Crystal; Space group; Method; Remark; Result; expt.
zinc-blende gallium mononitride; -; HSE06 hybrid DFT; -; "calculated smallest direct gap 3.00 eV; calculated density 6.11 g/cm³; E_hull (compound itself excluded from the hull) 10 meV per atom"; band gap 3.3 eV (zincblende, 0 K, direct), density 6.095 g/cm³ (zincblende)
nickel(II) pyrovanadate (Ni2V2O7); P2_1/c; HSE06 hybrid DFT; -; calculated smallest direct gap 3.72 eV; -
F1 O3 Ti1 Y1; C2/m; HSE06 hybrid DFT; -; "calculated smallest direct gap 5.34 eV; calculated Eg^SOC 5.27 eV"; -
Ca3 O8 Ta2; I4_1/a; HSE06 hybrid DFT; -; calculated smallest direct gap 5.87 eV; -
NaGe2N3; Cmc21; HSE06 hybrid DFT; -; calculated smallest direct gap 4.13 eV; -
Ga1 S2; P-1; HSE06 hybrid DFT; -; calculated smallest direct gap 2.19 eV; -
terbium sesquitelluride (Tb2Te3); Fddd; HSE06 hybrid DFT; 4f levels left out; calculated smallest direct gap 1.20 eV; -
pyrochlore Lu2Mn2O7; -; HSE06 hybrid DFT; -; calculated smallest direct gap 2.80 eV; -
β-GaO(OH); Pmn21; HSE06 hybrid DFT; -; "calculated smallest direct gap 5.16 eV; calculated Eg^SOC 5.15 eV"; "GaO(OH) (Pnma): band gap 4.9 eV (nanostructure, UV-vis absorption); GaO(OH) (α, orthorhombic, Pnma): optical gap 5.27 eV (direct allowed, sol-gel film on quartz annealed at 300 C, UV-VIS absorption)"
trirutile-type lithium hexafluoromolybdate(IV); -; r2SCAN+U; -; calculated smallest direct gap 1.93 eV; -
ordered Mg0.5Cd0.5Se; P-4m2; HSE06 hybrid DFT; -; "calculated smallest direct gap 2.50 eV; calculated Eg^SOC 2.37 eV"; -
lanthanum diarsenide (LaAs2); P2_1/c; HSE06 hybrid DFT; -; calculated smallest direct gap 1.22 eV; -
Bi1 O4 Y1; P4/nbm; r2SCAN meta-GGA; -; calculated smallest direct gap 1.36 eV; -
Hf1 S3 Sn1; Pnma; HSE06+D3; -; "calculated smallest direct gap 1.42 eV; calculated Eg^SOC 1.41 eV; calculated density 5.82 g/cm³; E_hull (compound itself excluded from the hull) -6 meV per atom"; density 5.578 g/cm³ (orthorhombic, calculated from X-ray cell)
Ga1 N2 Y1; Pmc2_1; HSE06 hybrid DFT; -; "calculated smallest direct gap 2.42 eV; calculated density 5.39 g/cm³; E_hull (compound itself excluded from the hull) 211 meV per atom"; -
calcium scandium oxide (CaSc2O4); Cmcm; HSE06 hybrid DFT; -; calculated smallest direct gap 4.69 eV; -
Cu2In2Te3S; C2; HSE06 hybrid DFT; -; calculated smallest direct gap 0.99 eV; -
La1 O4 Y1; Cm; HSE06 hybrid DFT; -; calculated smallest direct gap 5.62 eV; -
Zn2BeO3; Imm2; HSE06 hybrid DFT; -; calculated smallest direct gap 3.60 eV; -
Cd2GeTe4; I-4; HSE06 hybrid DFT; -; calculated smallest direct gap 1.29 eV; -
Mg4 O5 V1; C2/m; HSE06 hybrid DFT; -; calculated smallest direct gap 3.46 eV; -
Ag2CuRuO4; P2/m; r2SCANh; -; "calculated smallest direct gap 1.28 eV; calculated density 7.30 g/cm³; E_hull (compound itself excluded from the hull) 2 meV per atom"; -
Ba2 Nb2 O7; P-1; HSE06 hybrid DFT; -; calculated smallest direct gap 6.07 eV; -
Ge1 Te6 Ti1; C2/m; HSE06 hybrid DFT; -; calculated smallest direct gap 0.76 eV; -